{"compound": "Hg1 In1 Pd1 Pt1", "space_group": "Pmmm", "system": "at p = 16 GPa", "method": "SCAN+rVV10", "density of states within about 0.2 eV of the Fermi level [states/eV per atom]": 0.391, "mean Fermi velocity [10⁵ m/s]": 7.268}
{"compound": "Al1 Mo4 Ti1 W2", "space_group": "R3m", "system": "uniaxially strained by -1% along [0001]", "method": "DFT-r2SCAN", "mean transverse strain [%]": 0.310}
{"compound": "Rb2TlAuH6", "space_group": "Fm-3m", "method": "PET-MAD-S 1.6 (machine-learned potential)", "bulk modulus [GPa]": 25}
{"compound": "Ge2 In1 Te3", "space_group": "Immm", "system": "(001) in-plane biaxial strain of +1.5%", "method": "DFT-PBEsol", "density of states within about 0.2 eV of the Fermi level [states/eV per atom]": 0.389, "energy relative to the unstrained cell [meV/atom]": 3.473, "mean in-plane stress, positive in tension [GPa]": 1.382}
{"compound": "ordered In0.5Ga0.5S0.5Te0.5", "space_group": "Ima2", "method": "DFT-r2SCAN", "mean electron mass [m_e]": 0.28}
{"compound": "Fe1 Zn6", "space_group": "Fm-3m", "method": "EV93", "remark": "doubtful", "largest spin moment on one atom [μB]": 1.550}
{"compound": "Al1 Ir2 Nb1", "space_group": "Fm-3m", "method": "DFT-r2SCAN", "density of states within about 0.2 eV of the Fermi level [states/eV per atom]": 1.348, "mean Fermi velocity [10⁵ m/s]": 2.395}
{"compound": "V1 W3 Zr2", "space_group": "P4/mmm", "method": "r²SCAN+SOC", "energy of formation [eV/atom]": 0.24}
{"compound": "Ba2 S2 Te2 Zr1", "space_group": "I4/mmm", "system": "uniaxially strained by -1.5% along [001]", "method": "PBE0-1/3", "calculated band gap [eV]": 1.68}
{"compound": "As2 Bi1 La4 Sb1", "space_group": "P2/m", "system": "uniaxially strained by +1.2% along [100]", "method": "DFT-r2SCAN", "calculated band gap [eV]": 0.00}
{"compound": "Co3 Pd5 Pt2", "space_group": "P4/mmm", "method": "DFT-r2SCAN", "net moment [μB/atom]": 0.84}
{"compound": "Cu1 S1", "space_group": "P63mc", "method": "DFT-r2SCAN", "volume [Å³/atom]": 17.2, "lab value": "Cu1 S1 (P63/mmc): volume = 16.96 Å³/atom (295 K, diffraction)"}
{"compound": "Pd6 Ta1 Zn1", "space_group": "P4/mmm", "method": "DFT-HSE06", "calculated band gap [eV]": 0.00}
{"compound": "C4H11NO2Te", "space_group": "Pmn21", "system": "at p = 1.5 GPa", "method": "PET-OMAD-S+D3(BJ) (machine-learned potential)", "volume [Å³/atom]": 8.0}
{"compound": "Co2 Fe2 Ga2 Ni1 Rh1", "space_group": "P-4m2", "method": "vdW-DF-cx", "density of states within about 0.2 eV of the Fermi level [states/eV per atom]": 0.811, "spin polarisation near the Fermi level [%]": -46.18, "largest spin moment on one atom [μB]": 2.884}
{"compound": "Ni6 Ta1 V2 Zn3", "space_group": "Cmmm", "method": "PET-OMat-S (machine-learned potential)", "bulk modulus [GPa]": 175}
{"compound": "HfNi8", "space_group": "I4/mmm", "method": "DFT-HSE06", "density of states within about 0.2 eV of the Fermi level [states/eV per atom]": 0.299, "spin polarisation near the Fermi level [%]": -38.42, "largest spin moment on one atom [μB]": 0.687}
{"compound": "Al1 B1 Ga1 P3", "space_group": "Imm2", "method": "DFT-PBEsol", "hole mass (harmonic mean over directions) [m_e]": 0.279}
{"compound": "C1 Cl2 N2 Yb2", "space_group": "C2/m", "method": "DFT-PBEsol", "density [g/cm³]": 6.453, "mean distance to the nearest neighbour [Å]": 2.003, "lattice constant a [Å]": 9.134, "lattice constant b [Å]": 3.877, "lattice constant c [Å]": 6.723, "β of the conventional cell [°]": 98.87}
{"compound": "MnN2Se2", "space_group": "P-3m1", "system": "-3% biaxial strain in the (0001) plane", "method": "rev-vdW-DF2", "density of states within about 0.2 eV of the Fermi level [states/eV per atom]": 0.278, "spin polarisation near the Fermi level [%]": -47.17, "largest spin moment on one atom [μB]": 2.588, "energy relative to the unstrained cell [meV/atom]": 9.255, "mean in-plane stress, positive in tension [GPa]": -2.246}
{"compound": "As2 Bi1 Y3", "space_group": "P-3m1", "system": "P3m1 chemical order, 17% hetero-pairs", "method": "DFT-PBEsol", "energy of formation [eV/atom]": -1.36}
{"compound": "ordered InAs0.2Sb0.8", "space_group": "R3m", "system": "(0001) in-plane biaxial strain of +1.5%", "method": "DFT-r2SCAN", "volume [Å³/atom]": 34.6}
{"compound": "FePdNi", "space_group": "C2/m", "method": "WC", "calculated band gap [eV]": 0.00}
{"compound": "W3Hf2Ta3C8", "space_group": "P2/m", "system": "on the lattice of Cr3Hf2Ta3C8", "method": "DFT-r2SCAN", "density of states within about 0.4 eV of the Fermi level [states/eV per atom]": 0.279}